Relaxed structures from a DFT study of Mo on In's site in InN (P63mc)

They can include metastable forms, forms that only their symmetry keeps from distorting, and reference structures, such as a clean host or a free molecule. Many lattices were held, and may come from another functional.

A supercell with the defect (35 In, 1 Mo and 36 N atoms, charge +3), relaxed in r2SCAN:
72
Lattice="10.6553 0 0 5.3277 9.2278 0 0 0 11.4581" pbc="T T T"
In 3.587 2.087 0.001
In 7.069 2.088 0.001
In 8.83 5.137 0.001
In 12.482 5.137 0.001
In 7.088 8.153 0.001
In 10.655 8.202 0.008
In 14.222 8.153 0.001
N 10.656 2.05 1.87
N 3.549 2.053 2.147
N 7.107 2.053 2.147
N 8.878 5.122 2.147
N 12.432 5.121 2.147
N 7.099 8.203 2.147
N 14.211 8.203 2.147
N 5.328 5.126 2.154
N 10.655 8.202 2.169
In 1.83 0.994 2.854
In 5.328 1.019 2.866
In 8.826 0.993 2.854
In 3.559 4.105 2.87
In 7.096 4.105 2.87
In 10.655 4.163 2.854
In 5.328 7.168 2.87
In 8.884 7.18 2.866
In 12.426 7.179 2.866
N 1.766 1.03 5
N 5.327 1.03 5.031
N 8.889 1.03 5
N 3.548 4.098 5.033
N 7.107 4.098 5.033
N 10.655 4.089 5
N 5.328 7.181 5.033
N 8.875 7.174 5.031
N 12.436 7.174 5.031
In 10.655 2.05 5.698
In 3.552 2.052 5.717
In 7.103 2.052 5.717
In 5.328 5.126 5.71
In 8.877 5.125 5.717
In 12.433 5.126 5.717
In 7.102 8.2 5.717
In 10.655 8.202 5.711
In 14.208 8.2 5.717
N 3.542 2.043 7.91
N 7.114 2.043 7.91
N 10.655 2.05 7.88
N 5.328 5.126 7.881
N 8.89 5.12 7.91
N 12.42 5.12 7.91
N 7.104 8.214 7.91
N 10.655 8.202 7.883
N 14.206 8.214 7.911
In 1.765 1.031 8.528
In 8.89 1.031 8.528
In 10.655 4.088 8.528
In 5.328 1.014 8.562
In 3.559 4.105 8.559
In 7.096 4.104 8.559
In 5.328 7.168 8.559
In 8.889 7.182 8.562
In 12.422 7.182 8.562
N 5.328 1.019 10.746
N 3.549 4.099 10.734
N 7.106 4.099 10.734
N 5.328 7.18 10.734
N 8.884 7.179 10.747
N 12.427 7.179 10.747
N 1.556 1.15 10.846
N 9.098 1.152 10.846
N 10.657 3.847 10.846
In 5.328 5.126 11.445
Mo 10.655 2.05 11.451

A supercell with the defect (95 In, 1 Mo and 96 N atoms, charge +3), relaxed in r2SCAN:
192
Lattice="14.2071 0 0 7.1036 12.3037 0 0 0 17.1871" pbc="T T T"
In 3.59 2.089 0.002
In 10.62 2.088 0.002
In 12.381 5.142 0.003
In 16.035 5.141 0.002
In 8.868 11.228 0.002
In 19.549 11.23 0.001
N 14.206 2.05 1.873
N 3.542 2.052 2.148
N 7.102 2.052 2.147
N 10.663 2.053 2.148
N 12.433 5.118 2.148
N 15.98 5.117 2.148
N 10.653 8.201 2.147
N 17.76 8.201 2.147
N 8.873 11.284 2.148
N 19.541 11.284 2.148
N 5.324 5.124 2.15
N 8.88 5.125 2.15
N 7.103 8.204 2.15
N 14.206 8.201 2.159
N 12.43 11.278 2.159
N 15.984 11.279 2.159
In 1.827 0.994 2.863
In 5.339 1.019 2.859
In 8.866 1.02 2.859
In 12.377 0.995 2.864
In 3.563 4.108 2.869
In 7.102 4.103 2.857
In 10.642 4.109 2.87
In 14.206 4.161 2.863
In 5.328 7.175 2.856
In 8.877 7.176 2.857
In 12.429 7.191 2.859
In 15.983 7.19 2.859
In 7.103 10.238 2.869
In 10.666 10.244 2.859
In 17.747 10.244 2.859
In 14.207 10.253 2.863
N 1.76 1.036 5.001
N 5.324 1.028 5.021
N 8.885 1.028 5.021
N 12.448 1.036 5.002
N 3.55 4.101 5.025
N 7.104 4.102 5.023
N 10.658 4.102 5.026
N 14.207 4.083 5.002
N 5.328 7.178 5.023
N 8.881 7.179 5.023
N 12.433 7.174 5.022
N 15.983 7.173 5.022
N 7.105 10.256 5.025
N 10.652 10.257 5.022
N 14.208 10.254 5.029
N 17.764 10.257 5.021
In 3.555 2.055 5.725
In 7.104 2.053 5.723
In 10.653 2.055 5.726
In 14.208 2.052 5.75
In 5.331 5.129 5.724
In 8.877 5.13 5.724
In 12.428 5.129 5.726
In 15.987 5.128 5.725
In 7.104 8.2 5.724
In 10.655 8.203 5.723
In 14.208 8.203 5.724
In 17.76 8.203 5.723
In 8.879 11.276 5.725
In 12.432 11.28 5.724
In 15.984 11.28 5.724
In 19.537 11.276 5.725
N 3.547 2.048 7.891
N 7.103 2.048 7.892
N 10.659 2.049 7.892
N 14.206 2.05 7.909
N 5.324 5.124 7.894
N 8.881 5.124 7.894
N 12.433 5.123 7.892
N 15.979 5.123 7.892
N 7.103 8.205 7.894
N 10.656 8.203 7.892
N 14.206 8.199 7.893
N 17.757 8.203 7.892
N 8.878 11.282 7.892
N 12.428 11.279 7.893
N 15.985 11.279 7.893
N 19.535 11.282 7.892
In 1.78 1.021 8.593
In 5.327 1.024 8.583
In 8.878 1.025 8.583
In 12.425 1.022 8.593
In 3.55 4.1 8.586
In 7.103 4.1 8.58
In 10.655 4.1 8.586
In 14.206 4.107 8.594
In 5.326 7.177 8.58
In 8.879 7.177 8.58
In 12.43 7.177 8.583
In 15.982 7.177 8.583
In 7.103 10.253 8.586
In 10.655 10.252 8.583
In 14.206 10.253 8.577
In 17.758 10.252 8.583
N 1.781 1.023 10.773
N 5.327 1.027 10.761
N 8.882 1.028 10.761
N 12.428 1.024 10.773
N 3.55 4.1 10.767
N 7.104 4.1 10.754
N 10.66 4.1 10.768
N 14.208 4.106 10.773
N 5.327 7.179 10.754
N 8.882 7.179 10.754
N 12.432 7.175 10.762
N 15.984 7.175 10.761
N 7.105 10.257 10.767
N 10.654 10.254 10.761
N 14.208 10.254 10.751
N 17.763 10.255 10.761
In 3.558 2.052 11.445
In 7.104 2.053 11.438
In 10.651 2.052 11.445
In 14.208 2.051 11.413
In 5.333 5.13 11.433
In 8.876 5.13 11.433
In 12.429 5.132 11.445
In 15.987 5.132 11.445
In 7.104 8.198 11.433
In 10.655 8.203 11.439
In 14.208 8.206 11.436
In 17.761 8.203 11.439
In 8.883 11.274 11.445
In 12.435 11.277 11.435
In 15.981 11.278 11.436
In 19.534 11.274 11.445
N 3.543 2.046 13.647
N 7.103 2.049 13.62
N 10.663 2.046 13.648
N 14.206 2.049 13.614
N 5.328 5.126 13.612
N 8.877 5.126 13.612
N 12.438 5.12 13.648
N 15.975 5.12 13.647
N 7.103 8.199 13.612
N 10.655 8.201 13.621
N 14.206 8.203 13.614
N 17.757 8.202 13.621
N 8.878 11.286 13.648
N 12.432 11.276 13.614
N 15.981 11.277 13.614
N 19.536 11.286 13.647
In 1.767 1.029 14.247
In 12.438 1.029 14.249
In 14.207 4.089 14.247
In 5.334 1.016 14.295
In 8.872 1.016 14.295
In 3.565 4.108 14.292
In 7.103 4.101 14.295
In 10.641 4.108 14.293
In 5.327 7.176 14.295
In 8.878 7.176 14.296
In 12.434 7.187 14.296
In 15.978 7.187 14.295
In 7.103 10.236 14.293
In 10.666 10.25 14.296
In 14.207 10.252 14.297
In 17.748 10.25 14.295
N 5.304 1.022 16.477
N 8.905 1.022 16.477
N 3.548 4.099 16.469
N 7.104 4.096 16.472
N 10.661 4.099 16.47
N 5.324 7.18 16.472
N 8.885 7.18 16.472
N 12.448 7.159 16.477
N 15.968 7.159 16.477
N 7.105 10.259 16.47
N 10.648 10.276 16.477
N 14.209 10.254 16.475
N 17.769 10.276 16.477
N 1.554 1.16 16.573
N 12.652 1.154 16.574
N 14.212 3.841 16.572
In 7.105 2.052 17.166
Mo 14.207 2.051 17.18
In 5.342 5.135 17.17
In 8.867 5.135 17.17
In 7.104 8.187 17.17
In 10.655 8.203 17.167
In 14.208 8.211 17.181
In 17.76 8.203 17.166
In 12.439 11.275 17.181
In 15.978 11.276 17.181

A supercell with the defect (35 In, 1 Mo and 36 N atoms, charge +3), relaxed in HSE06 with r2SCAN's correction to the forces for the k-mesh:
72
Lattice="10.6243 0 0 5.3121 9.2009 0 0 0 11.4247" pbc="T T T"
In 3.581 2.089 0.004
In 7.05 2.089 0.004
In 8.804 5.125 0.004
In 12.452 5.125 0.004
In 7.069 8.131 0.005
In 14.186 8.131 0.004
In 10.628 8.182 0.01
N 10.621 2.042 1.856
N 3.536 2.046 2.142
N 7.083 2.045 2.142
N 5.309 5.108 2.149
N 8.848 5.104 2.142
N 12.394 5.104 2.142
N 7.075 8.176 2.142
N 14.167 8.175 2.142
N 10.621 8.175 2.163
In 1.826 0.986 2.844
In 8.791 0.985 2.844
In 10.621 4.154 2.844
In 5.309 1.013 2.859
In 3.546 4.091 2.865
In 7.071 4.091 2.865
In 5.308 7.144 2.865
In 8.855 7.156 2.86
In 12.386 7.156 2.859
N 1.766 1.03 4.983
N 5.315 1.029 5.017
N 8.866 1.03 4.983
N 3.541 4.09 5.021
N 7.09 4.09 5.02
N 10.628 4.082 4.983
N 5.316 7.163 5.021
N 8.853 7.157 5.018
N 12.402 7.157 5.017
In 7.085 2.05 5.7
In 10.628 2.048 5.675
In 3.547 2.05 5.701
In 5.316 5.115 5.697
In 8.854 5.115 5.701
In 12.401 5.115 5.701
In 7.085 8.18 5.701
In 10.628 8.182 5.698
In 14.17 8.18 5.701
N 3.528 2.035 7.889
N 7.09 2.035 7.888
N 10.621 2.042 7.851
N 5.309 5.109 7.862
N 8.862 5.103 7.889
N 12.38 5.103 7.889
N 7.081 8.188 7.889
N 10.621 8.176 7.864
N 14.162 8.188 7.889
In 1.754 1.027 8.496
In 5.308 1.009 8.54
In 8.862 1.027 8.496
In 3.544 4.09 8.535
In 7.073 4.09 8.535
In 10.62 4.072 8.496
In 5.309 7.146 8.535
In 8.859 7.158 8.54
In 12.382 7.159 8.54
N 5.316 1.021 10.719
N 3.543 4.091 10.705
N 7.089 4.09 10.705
N 5.316 7.162 10.705
N 8.859 7.16 10.72
N 12.395 7.161 10.719
N 1.548 1.155 10.817
N 9.083 1.156 10.817
N 10.629 3.831 10.817
Mo 10.628 2.048 11.419
In 5.316 5.115 11.413

A supercell with the defect (35 In, 1 Mo and 36 N atoms, charge +3), relaxed in PBEsol with r2SCAN's correction to the forces for the k-mesh:
72
Lattice="10.6145 0 0 5.3072 9.1924 0 0 0 11.4318" pbc="T T T"
In 3.575 2.083 0.003
In 7.048 2.083 0.003
In 8.802 5.123 0.003
In 12.436 5.122 0.003
In 7.066 8.127 0.002
In 14.171 8.129 0.002
In 10.619 8.175 0.011
N 10.61 2.039 1.866
N 3.531 2.042 2.142
N 7.077 2.043 2.142
N 5.303 5.103 2.149
N 8.84 5.1 2.142
N 12.38 5.098 2.142
N 7.068 8.169 2.142
N 14.154 8.169 2.142
N 10.611 8.168 2.164
In 1.815 0.99 2.849
In 8.791 0.989 2.85
In 10.609 4.14 2.85
In 5.303 1.012 2.861
In 3.54 4.086 2.865
In 7.065 4.087 2.866
In 5.303 7.139 2.865
In 8.846 7.15 2.862
In 12.374 7.149 2.861
N 1.763 1.03 4.989
N 5.311 1.029 5.019
N 8.859 1.03 4.989
N 3.538 4.086 5.021
N 7.084 4.086 5.021
N 10.618 4.077 4.99
N 8.845 7.15 5.02
N 5.312 7.157 5.021
N 12.392 7.15 5.019
In 3.542 2.048 5.706
In 7.08 2.048 5.707
In 10.618 2.046 5.691
In 5.311 5.11 5.698
In 8.848 5.11 5.707
In 12.388 5.11 5.707
In 7.079 8.174 5.706
In 10.618 8.175 5.7
In 14.158 8.174 5.706
N 3.525 2.032 7.891
N 7.082 2.033 7.891
N 10.611 2.039 7.865
N 5.304 5.103 7.861
N 8.852 5.098 7.892
N 12.37 5.099 7.891
N 7.074 8.179 7.891
N 10.611 8.167 7.863
N 14.148 8.179 7.891
In 1.756 1.023 8.515
In 5.304 1.007 8.545
In 8.851 1.023 8.516
In 3.541 4.086 8.541
In 7.065 4.086 8.541
In 10.611 4.071 8.515
In 5.304 7.138 8.541
In 8.851 7.152 8.545
In 12.371 7.152 8.545
N 5.312 1.019 10.721
N 3.539 4.087 10.707
N 7.083 4.087 10.708
N 5.312 7.156 10.708
N 8.856 7.156 10.72
N 12.383 7.156 10.721
N 1.556 1.149 10.82
N 9.064 1.15 10.82
N 10.621 3.838 10.82
Mo 10.618 2.046 11.425
In 5.311 5.111 11.421
